Simulation summary

Compound  Symmetry  System  Method  Remark  Result  experiment
PdTeSe  P3m1, #156  neutral tellurium on the palladium site, 27-atom cell  DFT-PBEsol  -  mean outward shift of the defect site's first shell of neighbours 0.234 Å; largest shift of a host atom 0.285 Å  -
Si3C2Ge  Imm2  (100) surface, 8.1 Å film  MACE-MPA-0 (machine-learned potential)  -  surface energy 1.30 J/m2  -
Ge3STe2  Cm  (010) surface, 4.0 Å film  HSE06@PBE  -  calculated band gap 1.16 eV  -
IrCoCu2Al4  Cmm2, #35  neutral iridium vacancy, 32-atom cell, from the pure elements  PW91  doubtful: it includes the strain energy of another functional's geometry  formation energy 3.09 eV  -
TaMoN2  P63/mmc, #194  neutral tantalum vacancy, 32-atom cell  DFT-r2SCAN  -  density of states within about 0.4 eV of the Fermi level 0.316 states/eV per atom  -
ordered Sn0.25Si0.75  P3m1, #156  (11-20)-oriented surface, 6.0 Å film, hydrogen-capped  DFT-PBEsol  -  surface energy relative to the bulk and H2 molecules 0.152 J/m²  -
PbSiGe2  R3m, #160  bismuth at the lead position, 1 in 7  DFT (LDA)  -  substitution energy 0.43 eV  -
WAlBi  I4mm, #107  neutral aluminum vacancy, 27-atom cell  DFT-PBE  -  density of states within about 0.4 eV of the Fermi level 0.466 states/eV per atom  -
rhombohedral MoS2  -  2D form, 2 layers  DFT-HSE06  doubtful: the step to a band edge, which was taken from another method's bands, may not hold here  electron affinity 3.96 eV  MoS2 (P63/mmc): electron affinity = 4 eV
ordered Zr0.5Ti0.5N  R-3m, #166  molybdenum at the titanium position, 1 in 7  PET-MAD-S 1.6 (machine-learned potential)  -  substitution energy 3.19 eV  -
ordered GaP0.5Sb0.5  -  slab cut parallel to the (11-20) plane, about 8 Å thick, with As for the outermost Sb  r2SCAN+D3(BJ)  -  electron affinity 3.90 eV  -
MgGeO3 ilmenite  -  (0001)-oriented surface, 18.6 Å film  DFT-PBE  -  ionization energy 5.78 eV  -
KCl  -  (110) film, about 11 Å thick  DFT-PBE  -  calculated band gap 4.29 eV  -
ScAlAs2  R-3m, #166  (11-20)-oriented surface, 7.6 Å film  DFT-PBE  -  surface energy 0.79 J/m2  -
Sn5SiGe6  P31m, #157  phosphorus at the germanium position (site 1 of 3), 1 in 18  DFT-r2SCAN  -  lattice constant a 7.382 Å; lattice constant c 6.964 Å; mean distance from the doped site to its 4 nearest neighbours 2.584 Å; change in volume per atom 0.053 %  -
C  R-3m, #166  2D form, 2 layers  rev-vdW-DF2  -  mean distance to the nearest neighbour 1.423 Å; height between the outermost atoms 3.529 Å; mean spacing of the layers 3.529 Å  -
GaAl2P2As  P3m1, #156  (11-20)-oriented surface, 7.8 Å film  MACE-MPA-0 (machine-learned potential)  -  surface energy 0.71 J/m2  -
Pb2SnSeTe2  Imm2, #44  (100)-oriented surface, 6.7 Å film  DFT-HSE06  doubtful: the step to a band edge, which was taken from another method's bands, may not hold here  electron affinity 4.19 eV  -
r-BN  R3m, #160  2D form, 2 layers  non-SCC DFTB+LJ (tight binding)  -  calculated smallest direct gap 3.949 eV  BN (hexagonal (layered), P63/mmc): smallest direct gap = 6.42 eV (film, 300 K, photocurrent excitation spectroscopy)
GaTaO4  I41/amd, #141  (110)-oriented surface, 6.8 Å film  HSE06@PBE  -  calculated band gap 4.80 eV  bulk GaTaO4 (P2/c): band gap = 4.61 eV (powder, diffuse reflectance)
L10-ordered MnGa  -  (101)-oriented surface, 6.5 Å film  DFT-PBE  -  density of states within about 0.2 eV of the Fermi level 0.694 states/eV per atom; spin polarisation near the Fermi level -23.94 %; largest spin moment on one atom 2.908 μB  -
Heusler LiAg2In  -  tin at the lithium position, 1 in 8  DFT (LDA)  -  density of states within about 0.4 eV of the Fermi level 0.278 states/eV per atom  -
Ta3B2  P4/mbm, #127  -  DFT-PBE  -  volume 12.7 Å³/atom  -
C54 TiGe2  Fddd  (100) surface, 5.0 Å film  DFT-PBEsol  -  density of states within about 0.2 eV of the Fermi level 0.726 states/eV per atom  -
TiAgAl2  P4/mmm, #123  -  WC  -  density of states within about 0.2 eV of the Fermi level 0.551 states/eV per atom; mean Fermi velocity 4.012 10⁵ m/s  -
YB6  Pm-3m, #221  lanthanum at the yttrium position, 1 in 8  DFT-PBE  -  density of states within about 0.4 eV of the Fermi level 0.126 states/eV per atom  -
NbWO4  P-6m2, #187  neutral oxygen vacancy (next to 3 Nb), 24-atom cell  PBE+D3(BJ)  doubtful  density of states within about 0.4 eV of the Fermi level 0.332 states/eV per atom  -
Ga2NP  R3m, #160  -  PBE+D4  -  density of states within about 0.2 eV of the Fermi level 0.076 states/eV per atom  -
ordered Ta0.25Nb0.75N  P-6m2, #187  carbon at the nitrogen position (next to 3 Nb and 3 Ta), 1 in 16  WC  -  density of states within about 0.4 eV of the Fermi level 0.234 states/eV per atom  -
CoPtGeSi  Pmn21, #31  -  DFT-PBEsol  -  density of states within about 0.2 eV of the Fermi level 0.221 states/eV per atom  -
SnSi2Ge3  P3m1, #156  neutral germanium vacancy (next to 4 Si), 24-atom cell  WC  -  density of states within about 0.4 eV of the Fermi level 0.230 states/eV per atom  -
Ag2TiWO6  R3  -  DFT-PBE  -  volume 12.0 Å³/atom  -